## Li₂LaInO₄ [I4̄2m, #121]
GAM results
static dielectric constant ε0: 16

## ScAg₂Si₂ [I4/mmm, #139]
r²SCAN results
frequency of the lowest Γ-point optical mode (negative values denote imaginary frequencies): 75.76 cm^-1

## RhZnSn [F4̄3m, #216]
r²SCAN results
electron-phonon coupling parameter: 0.584
mean free path of electrons at 300 K: 7.273 nm

## ordered Cs₀.₅Rb₂.₅AuBr₂ [C2/m, #12], -0.5% biaxial strain in the (001) plane
evGW@r²SCAN results
calculated direct band gap: 6.014 eV

## ordered Mg₀.₅Zn₀.₅O [P3m1, #156], -2% biaxial strain in the (0001) plane
GGA-PBEsol results
energy difference ΔE with respect to the unstrained lattice: 6.765 meV per atom
average of the two in-plane principal stresses (tension taken as positive): -4.279 GPa

## SiO₂ [R32, #155], at 10 GPa
non-SCC DFTB (tight binding) results
average volume per atom: 13 A^3/atom
expt.: SiO2 (P3221) at ambient pressure: volume = 12.57 Å³/atom (diffraction)

## KRhS₂ [P3̄m1, #164]
PET-OMAD-S (machine-learned potential) results
stiffness matrix element C44: 30.05 GPa
νH: 0.282
vL (polycrystal): 5.212 km/s
polycrystalline shear wave velocity: 2.872 km/s
Debye characteristic temperature from elastic data: 352.6 K

## Ta₂AgGa₅ [P4/mmm, #123], on the lattice of Ta2AgAl5
GGA-PBEsol results
density of states within about 0.2 eV of the Fermi energy: 0.462 states/eV per atom

## FeRh₄Ge₃ [P4/mmm, #123]
HSEsol results
density of states within about 0.2 eV of the Fermi energy: 0.378 states/eV per atom
degree of spin polarisation around EF: -11.89 %
maximum site-projected spin moment: 3.547 μB

## Cu4MnSe4 [I-42m]
LDA results
net magnetization: 0.3 μB per atom

## ordered Sn₀.₅Ge₀.₅Se₀.₅Te₀.₅ [R3m, #160], -1.5% biaxial strain in the (0001) plane
r²SCAN results
cell length a: 4.142 Å
c: 22.64 Å
ρ_calc: 5.894 g/cm3
mean nearest-neighbour distance: 2.804 Å
shortest center-to-vertex distance in the Sn coordination polyhedron: 2.801 Å
maximum first-shell bond length around tin: 2.801 Å

## Hf₃BC₃ [P4/mmm, #123]
PET-OMAD-S (machine-learned potential) results
average volume per atom: 12 A^3/atom